Task: estimate the r2SCAN result for lithium lutetium rhodium antimonide (LiLuRhSb) in F$\bar{4}$3m, no. 216.
Answer: hole mass (harmonic mean over directions) 0.235 m_e, shear modulus (Hill average) 57.01 GPa, Young's modulus (Hill average) 145.9 GPa, elastic constant C11 160.7 GPa and elastic constant C12 85.17 GPa

Task: estimate the PBEsol result for Ce2RhGe in P21/m.
Answer: volume 22.2 Å³/atom

Task: estimate the PBEsol result for the La-Rh-Al compound La$_2$Rh$_3$Al in R$\bar{3}$m, no. 166 (remark: without LO-TO splitting).
Answer: top optical phonon 343 cm-1

Task: estimate the r2SCAN-L result for BaFePtO6 in P-31c (spins ferromagnetic).
Answer: density of states within about 0.4 eV of the Fermi level 0.499 states/eV per atom, spin polarisation near the Fermi level 26.75 % and largest spin moment on one atom 2.045 μB

Q: What does LAK give for the Pd-Ni-Sn compound PdNiSn$_2$ in P4mm, no. 99 ((001) plane strained biaxially by +4.5%, remaining dimensions unchanged)?
A: The density of states within about 0.2 eV of the Fermi level is 0.425 states/eV per atom and the mean Fermi velocity is 5.661 10⁵ m/s.

Task: estimate the PET-OMat-S (machine-learned potential) result for CaNi2Ga in P63/mmc.
Answer: energy of formation -0.38 eV/atom

Task: estimate the PBEsol result for AlZnCo$_2$Rh$_2$Ti$_2$ in P$\bar{4}$m2, no. 115 (P$\bar{4}$m2 chemical order, 33% hetero-pairs).
Answer: volume 12.9 Å³/atom

Task: estimate the M08-SO result for Mg2HgMnTe4 in P3m1 (remark: not the ground state).
Answer: net moment 0.62 μB/atom

Q: What does optB88-vdW give for rhodium gallium phosphide (Rh$_5$GaP) in P4/mmm, no. 123?
A: The density of states within about 0.2 eV of the Fermi level is 0.791 states/eV per atom.

Q: What does PET-OMat-S (machine-learned potential) give for cobalt telluride (Co$_5$Te$_8$) in C2/m, no. 12?
A: The bulk modulus is 58 GPa.

Q: What does HSE06 give for WSe$_3$O$_{12}$ in C2, no. 5?
A: The lattice constant a is 9.589 Å, the lattice constant b is 7.900 Å, the lattice constant c is 4.570 Å, the density is 6.672 g/cm³, the mean distance to the nearest neighbour is 1.784 Å and the β of the conventional cell is 118.2 °.

Q: What does r2SCAN give for Ca3Ti2O7 in Cmc21 (at 20 GPa)?
A: The lattice constant a is 18.97 Å, the lattice constant b is 5.231 Å, the lattice constant c is 5.249 Å, the density is 4.183 g/cm³, the mean distance to the nearest neighbour is 1.977 Å and the shortest distance from O to its first shell of neighbours is 1.884 Å.
In experiments on Ca3Ti2O7 (Cmc21), a = 19.528 Å (single crystal, 300 K, synchrotron X-ray scattering, on the paper's own axes). In experiments on Ca3Ti2O7 (Cmc21) at ambient pressure, the density is 3.75 g/cm³ (annealed at 1200 C).